When ordered ReS0.5Se1.5 in P3m1 (same cell size and shape as W2SSe3) is calculated with LDA, the density of states within about 0.2 eV of the Fermi level is 0.850 states/eV per atom.

We ran LDA on Sc2AuCdGe2 in Pmm2 and found that its density of states within about 0.2 eV of the Fermi level is 0.514 states/eV per atom.

When Bi2Cd in I4/mmm (same cell size and shape as Bi2Pd) is calculated with PBE+D3(BJ), the density of states within about 0.2 eV of the Fermi level is 0.458 states/eV per atom and the mean Fermi velocity is 10.67 10⁵ m/s.

When CoPtCu2 in Cmmm is calculated with LDA (VWN), the density of states within about 0.2 eV of the Fermi level is 1.239 states/eV per atom, the mean Fermi velocity is 2.496 10⁵ m/s, the spin polarisation near the Fermi level is -71.04 % and the largest spin moment on one atom is 1.788 μB.

When MnFeNi6 in P4/mmm is calculated with PW91, the density of states within about 0.2 eV of the Fermi level is 0.732 states/eV per atom, the spin polarisation near the Fermi level is -37.84 % and the largest spin moment on one atom is 3.328 μB.

We ran optB88-vdW on LiTiO2 in I4_1/amd and found that its density of states within about 0.2 eV of the Fermi level is 0.322 states/eV per atom.

When CuPd2AuSn2 in P-3m1 (P = 10 GPa) is calculated with r2SCAN, the density of states within about 0.2 eV of the Fermi level is 0.236 states/eV per atom.

When ordered Zr1.5Ti1.5InC in P-4m2 ((001) biaxial strain, ε = +0.75%) is calculated with PBE, the density of states within about 0.2 eV of the Fermi level is 0.678 states/eV per atom, the energy relative to the unstrained cell is 1.307 meV/atom and the mean in-plane stress, positive in tension is 2.216 GPa.

When a 2D slab of Mo3SnTe8 is calculated with r2SCAN+rVV10, the density of states within about 0.2 eV of the Fermi level is 0.385 states/eV per atom.

We ran r2SCAN+rVV10 on BiRuO3 in R3c and found that its density of states within about 0.2 eV of the Fermi level is 0.640 states/eV per atom.

When tungsten(IV) sulfide in P-3m1 is calculated with LDA, the density of states within about 0.2 eV of the Fermi level is 0.366 states/eV per atom and the mean Fermi velocity is 4.578 10⁵ m/s.

We ran PBE+D3(BJ) on Hf3Se2Te4 in P3m1 and found that its density of states within about 0.2 eV of the Fermi level is 0.245 states/eV per atom.

When titanium trialuminide in P4/mmm is calculated with PBEsol, the density of states within about 0.2 eV of the Fermi level is 0.766 states/eV per atom and the mean Fermi velocity is 4.048 10⁵ m/s.

When TiVRe in Imma is calculated with PBE, the density of states within about 0.2 eV of the Fermi level is 0.497 states/eV per atom.

When antiperovskite Sc3AlC in Pm-3m is calculated with PBE (remark: doubtful), the density of states within about 0.2 eV of the Fermi level is 0.201 states/eV per atom.

When CoAu2Ag in Pmm2 ((001) biaxial strain, ε = +1%) is calculated with PBE, the density of states within about 0.2 eV of the Fermi level is 0.992 states/eV per atom, the mean Fermi velocity is 2.896 10⁵ m/s, the spin polarisation near the Fermi level is -67.49 %, the largest spin moment on one atom is 1.842 μB, the energy relative to the unstrained cell is 1.625 meV/atom and the mean in-plane stress, positive in tension is 1.351 GPa.

We ran PBEsol on Cu2Co5Ni in P4/mmm and found that its density of states within about 0.2 eV of the Fermi level is 1.124 states/eV per atom, its spin polarisation near the Fermi level is -71.55 % and its largest spin moment on one atom is 1.625 μB.

We ran r2SCAN on VMoGe2Si2 in F222 and found that its density of states within about 0.2 eV of the Fermi level is 0.523 states/eV per atom.

We ran GFN1-xTB (tight binding) on germanium in Pm-3m (P = 10 GPa) and found that its density of states within about 0.2 eV of the Fermi level is 0.452 states/eV per atom, its mean Fermi velocity is 13.36 10⁵ m/s, its shear modulus (Hill average) is 28.95 GPa, its Young's modulus (Hill average) is 81.36 GPa, its elastic constant C11 is 212.9 GPa and its elastic constant C12 is 108.0 GPa. Measurements on Ge (Fd-3m) at ambient pressure find a shear modulus of 55.3 GPa and a Young's modulus of 128 GPa.

We ran r2SCAN on AlBNSb in Cm (-0.75% uniaxial strain along [010]) and found that its density of states within about 0.2 eV of the Fermi level is 0.226 states/eV per atom, its energy relative to the unstrained cell is 0.733 meV/atom and its uniaxial stress, positive in tension is -1.484 GPa.

We ran r2SCAN+rVV10 on Ti3Ag5 in P4/mmm (same cell size and shape as Ti3Pd5) and found that its density of states within about 0.2 eV of the Fermi level is 0.490 states/eV per atom, its spin polarisation near the Fermi level is 5.10 % and its largest spin moment on one atom is 0.774 μB.

We ran PBE+D3(BJ) on TaMoS2Se2 in P-6m2 ((0001) biaxial strain, ε = -1%) and found that its density of states within about 0.2 eV of the Fermi level is 0.479 states/eV per atom, its energy relative to the unstrained cell is 3.197 meV/atom and its mean in-plane stress, positive in tension is -2.478 GPa.

When ZrCr4N5 in I4/mmm (same cell size and shape as ZrTi4N5) is calculated with PBE, the density of states within about 0.2 eV of the Fermi level is 0.489 states/eV per atom, the spin polarisation near the Fermi level is 48.53 % and the largest spin moment on one atom is 2.889 μB.

When Ni2AlGe in Fm-3m is calculated with AM05, the density of states within about 0.2 eV of the Fermi level is 0.344 states/eV per atom and the mean Fermi velocity is 7.090 10⁵ m/s.